r2SCAN+rVV10 run on GaGe2SbTe6 (P312) finished: heat of formation = -0.13 eV atom⁻¹
HSE06 run on Bi₂WO₆ (P2/c, #13) finished: heat of formation = -1.59 eV atom⁻¹ [lab value: Bi2WO6 (Pca21): formation enthalpy -1441 kJ/mol (oxide-melt solution calorimetry)]
r2SCAN run on Hg2TaNbH2S4 (P-6m2), carriers: electrons, per-atom: 0.05 finished: r2SCAN superconducting transition temperature at a doping of 0.05 electrons per atom = 20.6 K, anisotropic Tc at a doping of 0.05 electrons per atom (r2SCAN) = 24.1 K, r2SCAN electron-phonon coupling constant λ at a doping of 0.05 electrons per atom = 2.01, r2SCAN logarithmically averaged phonon energy ħω_log with 0.05 added electrons per atom = 10.6 meV
r2SCAN run on V₂Mn₅Co₂Al₃ (112) (I4̄m2, #119) finished: surface energy γ = 2.25 J m⁻²
PBEsol+DMFT at 600 K with no U on the anions run on CuMnO₂ (C2/m, #12), double counting: following, bands: pbesol, kelvin: 600, wavelength: 633 finished: PM-state gap in the DMFT optical-response calculation = 1.0 eV, reflectance at a wavelength of 633 nm from dynamical mean-field theory = 28 %, α(633 nm) from DMFT = 10.4 per μm, photon energy at α = 5 × 10⁴ cm⁻¹ for an insulator in DMFT = 1.3 eV, fraction of incident solar energy absorbed by the 200 nm insulating layer in DMFT = 63 %
HSE06, with r2SCAN's spin-orbit correction run on CaScInO₄ (Pnma, #62), wavelength: 193, thickness: 2000, diameter: 80, bias: 5, gap: HSE06, bands: semilocal finished: calculated photodiode band gap = 4.74 eV
a photodiode's simulation (drift-diffusion, with HSE06's gap and carriers and r2SCAN's spectrum) run on Ti₄N₄IBr₃ (P4mm, #99), wavelength: 850, thickness: 1500, diameter: 30, bias: 3, gap: HSE06, bands: hse06 finished: photodiode quantum efficiency (QE) at 850 nm = 85 %, saturation current density J_sat = 1857.7 A/cm²
r2SCAN+U run on BiFeO3 (Cc) finished: B0 = 80 GPa [lab value: BiFeO3 (R3c): bulk modulus 100 GPa (powder, synchrotron XRD in a diamond anvil cell at room temperature)]
r2SCAN+rVV10 run on Cs2CdGeSe4 (C2/c) finished: calculated bandgap = 1.48 eV
r2SCAN run on pyrochlore TlNbO₃ (211) finished: ionization potential (IP) = 6.08 eV
PBEsol run on KNaTaWO6 (R3m) finished: ρ(300 K) = 17.8 μΩ cm
r2SCAN+rVV10 run on Cd3ZnTe4 (P-43m) finished: density ρ = 5.77 g/cc, ΔE vs. competing phases = 8 meV/atom, cohesive energy = 2.47 eV atom⁻¹